According to r2SCAN, LiIn (Pm-3m) has a V/N of 19.2 Å^3/atom. When LiIn (Fd-3m) is measured, the volume is 19.53 Å³/atom (diffraction).
According to r2SCAN, NbMoAlC (niobium molybdenum aluminum carbide) (P-6m2) has an elastic constant C33 of 319.1 GPa, an elastic constant C44 of 151.0 GPa, a Poisson's ratio (Voigt–Reuss–Hill average) of 0.232, a speed of sound (longitudinal, polycrystalline) of 7.277 km/s, an aggregate shear-wave velocity VS of 4.296 km/s and an elastic Debye temperature θD of 589.5 K.
According to PBE, rocksalt SeSr (Fm-3m) (-2.4% uniaxial strain along [110]) has a hole effective mass mh* harmonically averaged over directions of 0.415 m₀.
At the WC+SOC level, NiAs-type AsTi (remark: doubtful) shows a mean Fermi velocity ⟨vF⟩ of 2.711 10⁵ m/s.
At the PBEsol level, B2InN3 (P3m1) (remark: without LO-TO splitting) shows a top zone-centre optical mode of 1210 cm^-1.
At the LDA level, hexagonal close-packed Mg (+1.5% biaxial strain in the (0001) plane) shows a basal-plane ρλ of 9.522 10⁻¹⁶ Ω m² and a ρ0 × λ (∥ c) of 8.904 10⁻¹⁶ Ω m².
At the r2SCAN level, TaNbC2 (P-6m2) shows a frequency of the lowest Γ-point optical mode (negative values denote imaginary frequencies) of 105.6 cm^-1.
At the PBEsol level, GaBAs2 (P-4m2) (-2.4% uniaxial strain along [110]) shows an aggregate shear-wave velocity VS of 3.532 km/s and an elastic Debye temperature θD of 446.9 K.
According to HSE06@PBE, c-BP (+1.5% biaxial strain in the (110) plane, other dimensions held) has a calculated Eg of 1.88 eV. Experimentally, unstrained BP (F-43m) has a band gap of 2.1 eV (indirect).
According to PBEsol, intermetallic CoAgAl2 (Fm-3m) has a V/N of 13.5 Å^3/atom.
At the LDA level, intermetallic PtHg2 (P4/mmm) (remark: without LO-TO splitting) shows a top zone-centre optical mode of 174 cm^-1.
According to HSE06@PBE, rocksalt ClLi (Fm-3m) has a calculated Eg of 7.88 eV. Measurements on it find a band gap of 9.4 eV (NaCl structure).